formula  space group  case  theory  remark  result  observed
S1 Se2 Y2  No. 12  -  PBEsol  doubtful  electron effective mass 0.37 m_e  -
Au3 Br6 Cs1 Rb2  No. 12  -  r²SCAN  -  formation energy -1.1 eV/atom  -
As1 Au2 Cs4 Sb1  No. 38  -  r2SCAN+rVV10+SOC  -  formation energy -0.6 eV/atom  -
Ga4 Lu2 Mn3 Ni1  No. 21  -  PBEsol  not the ground state  volume 16 Å³/atom  -
Au6 Ca2 Li1 Mg3  No. 65  -  SCAN  -  calculated band gap 0.0 eV  -
Zn2Cd3SeS4  Cm  -  HSE06  -  calculated smallest direct gap 2.262 eV  -
C1 Hf4  No. 221  -  HSE06  -  formation energy -0.3 eV/atom  -
Co1 Ga1 Ni2  No. 123  -1% uniaxial deformation along [001]  r2SCAN+rVV10  -  density of states within about 0.2 eV of the Fermi level 0.584 states/eV per atom; mean Fermi velocity 2.874 10⁵ m/s; spin polarisation near the Fermi level -63.68 %; largest spin moment on one atom 1.785 μB; energy relative to the unstrained cell 0.471 meV/atom; uniaxial stress, positive in tension -1.323 GPa  -
Cr2 Hf3 Mo6 Zr1  No. 160  -  PBEsol  -  volume 17 Å³/atom  -
Se2 Tl1 Y1  No. 194  -  r²SCAN  -  volume 29 Å³/atom  -
wurtzite ZnTe  -  +3% uniaxial deformation along [0001]  HSE06  -  calculated band gap 2.0 eV  ZnTe (P63mc): band gap = 2.3 eV (nanostructure, micro-photoluminescence of single nanowires at room temperature)
Hf3 N4  No. 62  -  PBEsol  without LO-TO splitting  highest zone-center phonon 786 cm-1  -
As3 P1 Sc4  No. 65  +3% uniaxial deformation along [010]  WC  -  density of states within about 0.2 eV of the Fermi level 0.133 states/eV per atom  -
KInS2  I-4m2  -  r²SCAN  -  volume 26 Å³/atom  KInS2 (C2/c): volume = 27.91 Å³/atom (diffraction)
Al3PBi2  P3m1  -  LDA  -  lowest optical phonon at the zone centre (negative if imaginary) 25.38 cm⁻¹  -
Ru3 Si1 Zn2  No. 65  -  SevenNet-l3i5 (machine-learned potential)  -  lowest optical phonon at the zone centre (negative if imaginary) -44.83 cm⁻¹  -
Sc3ZnAlIn  I4/mmm  -  LDA  -  density of states within about 0.4 eV of the Fermi level 0.667 states/eV per atom  -
Cd3 Mg1 S2 Se2  No. 35  -  r2SCAN+D3(BJ)-ATM  -  static dielectric constant 9  -
As2 B3 In1 Sb2  No. 160  -  r²SCAN  -  lowest optical phonon at the zone centre (negative if imaginary) 45.75 cm⁻¹  -
Al4P3N  P-43m  -  PBEsol  -  formation energy -0.6 eV/atom  -
Br6 V1 Zr1  No. 162  -  HISS  -  magnetic moment 0.0 μB/atom  -
In1 Si1 Sr2  No. 38  -  HSEsol  -  transverse speed of sound in a polycrystal 2.633 km/s; elastic Debye temperature 275.0 K  -
Ca2 Ge6 Pd1 Pt1  No. 38  -  PET-OMat-S (machine-learned potential)  -  bulk modulus 75 GPa  -
Hf1 Ni1 Ti1 W3  No. 160  -  r²SCAN  -  density of states within about 0.4 eV of the Fermi level 1.000 states/eV per atom; highest zone-centre vibration of the computed cell 303.1 cm⁻¹; energy of mixing from HfTiNi4 and HfTiW4 in the F-43m structure 135.8 meV/atom  -
LiTaRuSn  F-43m  -  rMS-RPBEl  -  volume 16 Å³/atom  -
LaY2In  Pmm2  -  r²SCAN  -  Poisson's ratio (Hill average) 0.283; longitudinal speed of sound in a polycrystal 3.531 km/s; transverse speed of sound in a polycrystal 1.942 km/s; elastic Debye temperature 205.1 K  -
Nb1 Ni3  No. 59  +0.8% biaxial strain parallel to (010)  r2SCAN+SOC  -  volume 12 Å³/atom  unstrained Nb1 Ni3 (Pmmn): volume = 12.32 Å³/atom (diffraction)
MgZnPb2As4  I-4  -1.2% uniaxial strain along [100]  HSE06  -  volume 28 Å³/atom  -
In  No. 194  initial symmetry P63/mmc  GAM  doubtful: the k-mesh, or the interpolation on it, may be too coarse  density of states within about 0.2 eV of the Fermi level 0.496 states/eV per atom  -
Cr1 Mo1 V2  No. 225  +1.5% uniaxial deformation along [110]  r2SCAN-L  -  density of states within about 0.2 eV of the Fermi level 0.885 states/eV per atom; mean Fermi velocity 4.844 10⁵ m/s; energy relative to the unstrained cell 1.237 meV/atom; uniaxial stress, positive in tension 1.797 GPa  -
Al2 As1 B1 P2  No. 156  -  HSEsol  -  calculated band gap 1.7 eV  -
Ba1 Cu1 In1 Zn1  No. 160  -  vdW-DF3-opt2  -  density of states within about 0.2 eV of the Fermi level 0.689 states/eV per atom; mean Fermi velocity 4.247 10⁵ m/s  -